Simulation summary

[revTPSS] CsMnI3 (No. 194), +3% biaxial strain in the (0001) plane: maximum local spin moment = 4.341 Bohr magnetons; vs experimental value: unstrained CsMnI3 (P63/mmc): ordered moment = 3.7 μB (for Mn, at a low temperature, by neutron scattering)
[PBE] MgZnO2 (No. 8), +1.5% uniaxial strain along [100]: V/N = 12 Å^3/atom
[PET-OMat-S+D3(BJ) (machine-learned potential)] AlAsS2Se2 (No. 81), +1% uniaxial strain along [110]: V/N = 26 Å^3/atom
[PBEsol] W2Mo2Ge3Si5 (No. 6), +3% uniaxial strain along [010], other dimensions held: energy relative to the unstrained structure = 16.17 meV per atom, uniaxial tensile stress (negative in compression) = 12.10 GPa
[PW91] CdSn3O4 (No. 8): V/N = 18 Å^3/atom
[PBEsol] PtTe2, isolated sheet, +2.25% uniaxial strain along a shortest lattice vector, other dimensions held: conduction band minimum below the vacuum level = 4.1 eV
[MACE-MPA-0+D3(BJ) (machine-learned potential)] 3R-MoS2 (R3m): V/N = 18 Å^3/atom; vs experimental value: volume = 17.73 Å³/atom (diffraction)
[SevenNet-l3i5 (machine-learned potential)] SrMg4Al (No. 187): incompressibility = 31 GPa
[PBE+D3(BJ)] Ga4Te3S (No. 156), -3% biaxial strain in the (0001) plane, other dimensions held: wavenumber of the lowest-lying optical phonon at the Brillouin zone centre (negative if imaginary) = 21.95 cm^-1
[PBE] TiFeH2 (Cmmm): D(E) averaged from about 0.2 eV below to about 0.2 eV above EF = 0.660 states/eV per atom, spin polarization near EF = -8.68 %, maximum local spin moment = 0.543 Bohr magnetons
[r2SCAN] Ba2ZrTiO6 (No. 123) (remark: doubtful: it includes the strain energy of another functional's geometry): formation energy = -3.5 eV atom⁻¹
[optB88-vdW] Ta2CN (P-6m2): D(E) averaged from about 0.4 eV below to about 0.4 eV above EF = 0.489 states/eV per atom
[PBEsol] BaPd2Bi2 (No. 123): formation energy = -0.5 eV atom⁻¹
[PBE] Sr2RhO2S2 (No. 44), -0.75% uniaxial strain along [001]: magnetization M = 0.1 Bohr magnetons per atom
[PBE] ZnSnO3 (No. 161), +2% biaxial strain in the (0001) plane: (0001) out-of-plane strain = -1.767 %
[HSE06@PBE] CdSeMoO6, isolated sheet, +0.5% biaxial strain in its plane: conduction band minimum below the vacuum level = 4.6 eV